Task: estimate the SevenNet-0 (machine-learned potential) result for K4NaCuSb2 in No. 166.
Answer: volume 34.4 Å³/atom

Task: estimate the PET-MAD-S 1.6+D3(BJ) (machine-learned potential) result for In2GaSe3 in No. 1.
Answer: volume 27.6 Å³/atom

Task: estimate the DFT (PBE) result for SbAs3Ta4O16 in No. 3.
Answer: volume 13.9 Å³/atom

Task: estimate the DFT (PBE) result for tantalum arsenide in No. 109.
Answer: volume 17.6 Å³/atom

Task: estimate the r2SCAN meta-GGA result for Cs2SeBr6 in Fm-3m.
Answer: volume 35.7 Å³/atom

Task: estimate the PBE+D3(BJ) result for antimony triselenide in No. 62.
Answer: volume 26.5 Å³/atom
In experiments on it, the volume is 26.92 Å³/atom (diffraction).

Q: What does PET-OMat-S (machine-learned potential) give for TaNbN2 in No. 187?
A: The volume is 10.8 Å³/atom.

Task: estimate the PW91 result for CdZnO2 in No. 123.
Answer: volume 12.0 Å³/atom